First-principles data

At the r2SCAN+rVV10 level, BaPaW2N6 [Cmcm] shows a volume of 15.4 Å³ per atom.

According to r2SCAN meta-GGA, Hf5Ta2C6O2 [R-3m] has a volume of 12.1 Å³ per atom.

According to r2SCAN meta-GGA, Cs3BS3 [R-3c] has a volume of 37.4 Å³ per atom. In experiments on Cs3BS3 (P21/c), the volume is 33.02 Å³/atom (diffraction).

According to r2SCAN meta-GGA, Ti2Pd2Pt [Cmcm] has a volume of 15.4 Å³ per atom.

According to r2SCAN+rVV10, MgNiO3 [R-3] has a volume of 9.2 Å³ per atom.

According to r2SCAN meta-GGA, YSiTe3 [P-1] has a volume of 35.6 Å³ per atom.

According to r2SCAN+rVV10, Bi7Mg5Te16 [R3m] has a volume of 31.8 Å³ per atom.

According to r2SCAN+rVV10, Ba3Ge4Te [I4/mcm] has a volume of 33.1 Å³ per atom.

At the r2SCAN meta-GGA level, Ca2BiSbO6 [P21/c] shows a volume of 13.6 Å³ per atom.

According to r2SCAN meta-GGA, α-mercuric chromate has a volume of 14.4 Å³ per atom.

According to r2SCAN+U, CaVO(PO4) [C2/c] has a volume of 11.5 Å³ per atom.

According to rev-vdW-DF2, Y4O3I4 [Pmm2] has a volume of 25.3 Å³ per atom.

At the r2SCAN meta-GGA level, NiHf3O8 [P1] shows a volume of 10.9 Å³ per atom.

According to r2SCAN meta-GGA, Rh2GeSb [Pmc21] has a volume of 17.1 Å³ per atom.

At the r2SCAN meta-GGA level, KAl7Si2F30 [C2/c] shows a volume of 11.0 Å³ per atom.

According to r2SCAN+U, Sr4HfV3O12 [Im-3m] has a volume of 12.0 Å³ per atom.